{"formula": "SnBaKRbI6", "sg": "R3, rhombohedral", "xc": "PBEsol", "relative permittivity εr (electronic contribution, averaged over directions)": 3.981, "orientationally averaged refractive index in the long-wavelength limit": 1.995, "optical birefringence (extraordinary minus ordinary)": 0.001}
{"formula": "α-CdP2", "xc": "r2SCAN", "remark": "without LO-TO splitting", "ω_max(Γ) [cm⁻¹]": 464, "expt.": "CdP2 (P43212): highest zone-centre phonon = 465.7 cm⁻¹ (single crystal, infrared reflectance)"}
{"formula": "HgAg2GeS2Te2", "sg": "C2, monoclinic", "xc": "r2SCAN", "lowest ω_opt(Γ) (< 0 if imaginary) [cm⁻¹]": 22.80}
{"formula": "W3Te", "sg": "Pm-3n, cubic", "case": "constrained to the Nb3Te lattice", "xc": "r2SCAN", "density of states within about 0.2 eV of the Fermi energy [states/eV per atom]": 0.639}
{"formula": "GaAl3Ca2Te8", "sg": "Pm, monoclinic", "xc": "r2SCAN", "relative permittivity εr (electronic contribution, averaged over directions)": 7.296, "orientationally averaged refractive index in the long-wavelength limit": 2.701}
{"formula": "InCsBr3", "sg": "Imm2, orthorhombic", "xc": "r²SCAN+rVV10", "remark": "doubtful: it includes the strain energy of another functional's geometry", "enthalpy of formation [eV/atom]": -1.57}
{"formula": "MgSr5", "sg": "R32, rhombohedral", "xc": "LDA", "remark": "doubtful: the average over energy may be far from the value at the Fermi level itself, and can even change the other way", "density of states within about 0.2 eV of the Fermi energy [states/eV per atom]": 1.236}
{"formula": "Bi2Au2O2SSe", "sg": "P4mm, tetragonal", "case": "constrained to the Ag2Bi2O2SSe lattice", "xc": "PBEsol", "density of states within about 0.2 eV of the Fermi energy [states/eV per atom]": 0.080}